Computed values

GGA-PBE predicts that AlBN2 (space group P3m1) (+2.4% uniaxial strain along [0001], other dimensions held) has a strain energy per atom of 9.127 meV/atom and a uniaxial tensile stress (negative in compression) of 14.19 GPa.
PET-OMat-S (machine-learned potential) gives Li₂Cu₂SnS₄ (space group No. 121) a GH of 18.57 GPa, a Young's modulus (Voigt–Reuss–Hill average) of 48.86 GPa, an elastic stiffness coefficient c11 of 70.82 GPa, an elastic stiffness coefficient c12 of 30.03 GPa, an elastic stiffness coefficient c13 of 35.31 GPa and an elastic stiffness coefficient c33 of 56.17 GPa.
PBE+D3(BJ) gives In2SSe2 (space group P3m1) (at 6 GPa) a V/N of 22 A^3/atom.
r2SCAN meta-GGA predicts that K₂CoPtF₆ (space group No. 123) has a largest atomic spin magnetic moment of 2.710 μB.
DFT-LDA predicts that HfGe₄SiN₈ (space group No. 160) has a harmonic average of the effective mass of holes over crystal directions of 0.786 m0.
PW91 predicts that HfSnO4 (space group I41/a) has a relative total energy (P4̄m2 phase taken as zero) of -12.99 meV/atom.
Experimentally, BaCu2Se2 (Pnma) has a band gap of 1.8 eV (powder, 295 K, diffuse reflectance). DFT-LDA predicts that BaCu2Se2 (space group I4/mmm) has a calculated direct band gap of 0.202 eV.
PBEsol+D3(BJ) predicts that stishovite (silicon(IV) oxide) (remark: doubtful: it includes the strain energy of another functional's geometry) has a relative total energy (C2/c phase taken as zero) of -134.9 meV/atom.
vdW-DF-cx predicts that GeBi₂Sb₂Te₇ (space group No. 164) has a calculated direct band gap of 0.272 eV.
r2SCAN meta-GGA gives Na₄Ti₃Mn₂O₁₂ (space group No. 147) a calculated band gap on the k-point mesh, which may exceed the true gap (0 if below 0.1 eV) of 2.03 eV.
GGA-PBEsol gives ZrCrN₂ (space group No. 123) a V/N of 11 A^3/atom.
GGA-PBEsol predicts that TiNb₂MoN₄ (space group No. 156) has an elastic stiffness coefficient c33 of 748.6 GPa, an elastic stiffness coefficient c44 of 235.2 GPa, a ν (Hill average) of 0.236, a polycrystalline longitudinal elastic wave velocity vl of 8.882 km/s, a transverse wave speed cT in a polycrystalline solid of 5.218 km/s and a Debye characteristic temperature from elastic data of 794.0 K.
GLLB-SC gives PbZrO₂Se (space group No. 99) ((100) plane strained biaxially by +2%) a conduction-band effective mass of 0.54 m0.
PBE+D3(BJ) gives K₃HI₂ (space group No. 123) (remark: doubtful) a conduction-band effective mass of 0.45 m0.
GGA-PBE predicts that MgNi₃CuP₁₀ (space group No. 160) has a largest atomic spin magnetic moment of 0.000 μB.
GGA-PBEsol gives a sheet of WSe2 (remark: without LO-TO splitting) a top zone-centre optical mode of 309 1/cm.
DFT-LDA gives TaVO₄ (space group No. 113) (using the TaNbO₄ cell parameters) a magnetic moment per atom of 0.3 μ_B/atom.
r2SCAN meta-GGA predicts that AlGaAsP (space group No. 25) ((010) plane strained biaxially by -2.4%) has a calculated direct band gap of 1.368 eV.
Experiment gives unstrained CsCl (CsCl type, Pm-3m) a band gap of 8.3 eV (mostly low-temperature values). GGA-PBE predicts that α-caesium chloride ((001) plane strained biaxially by +1.5%) has a calculated band gap Eg of 4.8 eV.
PET-OMat-S (machine-learned potential) gives Sn₅Ge₁₁ (space group No. 156) a ΔEf of 0.0 eV atom⁻¹.
r2SCAN meta-GGA gives Co₄NiGe₁₀ (space group No. 139) (remark: doubtful: it includes the strain energy of another functional's geometry) a ΔEf of -0.1 eV atom⁻¹.
PBE+D3 predicts that AgInO2 (space group R-3m) (on the lattice of NaInO2) (remark: doubtful) has an electronic density of states near the Fermi level (within about 0.2 eV) of 0.094 states/eV per atom.
GGA-PBEsol gives AgAs (space group No. 194) a lowest ω_opt(Γ) (< 0 if imaginary) of 84.20 1/cm.
GGA-PBE gives Ti2Nb3MoN6 (space group Cm) an electronic density of states near the Fermi level (within about 0.4 eV) of 0.433 states/eV per atom.